Computed values

Ta$_{6}$VW (No. 139) by DFT (r2SCAN) -> elastic constant (C11) 318 GPa, elastic constant (C12) 155 GPa, elastic constant (C13) 149 GPa, elastic constant (C33) 292 GPa, elastic constant (C44) 82.3 GPa, elastic constant (C66) 64.5 GPa
CaPd$_{4}$Ag$_{2}$ (No. 139) by DFT (r2SCAN) -> states at the Fermi level 0.30 per eV per atom
Ra3In2O5Br2 (I4/mmm) by DFT (r2SCAN) -> distance to the next valence band 0.00 eV
SrRhGa$_{4}$ (No. 51) by DFT (r2SCAN) (remark: metallic, and in good metals electrons carry most of the heat) -> electronic thermal conductivity by Wiedemann Franz at 300 K 22 W/(m K), bulk over shear modulus 1.81, longitudinal sound speed 4.18 km/s, transverse sound speed 2.35 km/s, mean sound speed 2.62 km/s, Debye temperature 290 K, minimum lattice thermal conductivity 0.69 W/(m K)
Sr2DyMoO6 (P21/c) by r2SCAN+U (remark: 4f moments left out) -> log moment slope with log volume 0.66, hydrostatic bulk modulus 146 GPa
Y$_{8}$PtAs$_{3}$Se$_{4}$ (No. 166) by DFT (r2SCAN) -> field gradient Vzz (As) 1.26 ×10²¹ V/m², field gradient's asymmetry (As) 0.05, quadrupole coupling size (As) 9.48 MHz, highest NQR line (As) 4.74 MHz
Ta$_{5}$NbRu$_{6}$ (No. 71) by DFT (r2SCAN) -> mean Bader charge (Ta) 1.23 e, mean Bader charge (Nb) 0.86 e, mean Bader charge (Ru) -1.17 e
RbKCO3 (C2/c) by DFT (r2SCAN) -> distance to the next valence band 0.00 eV
LiNd2Si2 (P4/mbm) by DFT (r2SCAN) -> nearest neighbours (Si–Si) 2.40 Å, nearest neighbours (Li–Si) 3.02 Å, nearest neighbours (Nd–Si) 3.05 Å
Cs$_{2}$TiBr$_{2}$F$_{4}$ (No. 139) by r2SCAN+rVV10 shifted to the HSE06 gap -> refractive index at 589 nm (across c) 1.69, refractive index at 589 nm (along c) 1.91
YMgRh$_{2}$ (No. 225) by DFT (r2SCAN) -> states at the Fermi level 0.43 per eV per atom
Ag$_{6}$Cu$_{3}$F$_{14}$ (No. 143) by DFT (r2SCAN) -> theoretical band gap 0.0 eV
Zn$_{2}$InGa$_{2}$ (No. 127) by DFT (r2SCAN) -> electrons per atom (filled shells, Zn 3d) 10, band centre from the Fermi level (filled shells, Zn 3d) -7.72 eV, electrons per atom (filled shells, In 5s) 1.3, band centre from the Fermi level (filled shells, In 5s) -4.63 eV, electrons per atom (filled shells, In 5p) 1.9, band centre from the Fermi level (filled shells, In 5p) -4.19 eV
KLaSiS$_{4}$ (No. 11) by r2SCAN+rVV10 -> mean Bader charge (K) 0.85 e, mean Bader charge (La) 1.95 e, mean Bader charge (Si) 2.71 e, mean Bader charge (S) -1.38 e
MgZrIr2 (P4/mmm) by DFT (r2SCAN) -> electrons per atom (filled shells, Zr 4d) 3.0, band centre from the Fermi level (filled shells, Zr 4d) -3.59 eV, electrons per atom (filled shells, Ir 5d) 8.2, band centre from the Fermi level (filled shells, Ir 5d) -3.13 eV
La$_{2}$Zn$_{2}$Si$_{3}$ (No. 63) by DFT (r2SCAN) -> unscreened plasma energy of free electrons 2.55 eV, least unscreened plasma energy over polarisations 2.36 eV, lowest plasmon 13.91 eV, plasmonic quality −ε1/ε2 at 633 nm 0.10, sunlight absorbed by an opaque piece 41 %, daylight through a 10 nm film 24 %
BaAg2 (P6/mmm) by DFT (r2SCAN) -> volume 30 Å³/atom; vs experiment: BaAg2 (Imma): volume 28.16 Å³/atom (diffraction)
Y$_{2}$Cu(SO$_{4}$)$_{2}$(TeO$_{3}$)$_{2}$ (No. 2) by DFT (r2SCAN) -> bulk over shear modulus 1.65, longitudinal sound speed 4.78 km/s, transverse sound speed 2.77 km/s, mean sound speed 3.07 km/s, Debye temperature 386 K, minimum lattice thermal conductivity 1.0 W/(m K)
Y2RhTe (R3m) by r2SCAN+rVV10 -> theoretical band gap 0.0 eV
Mo4Al (I4/m) by DFT (r2SCAN) -> bulk modulus 233 GPa
LaAuGe$_{3}$ (No. 63) by DFT (r2SCAN) -> colour CIELAB (L*) 83, colour CIELAB (a*) 3, colour CIELAB (b*) 1, colour CIELAB (C*) 3
NaSrCeF$_{6}$ (No. 143) by hybrid DFT (HSE06) -> theoretical band gap 4.8 eV
Li3(NH2)2I (Cmc21) by DFT (r2SCAN) -> energy above hull 29 meV/atom, cohesive energy 3.19 eV/atom, density 2.37 g/cm³, formation energy with spin-orbit coupling -0.697 eV/atom
LaPd$_{4}$Al$_{8}$ (No. 139) by DFT (r2SCAN) -> states at the Fermi level 0.30 per eV per atom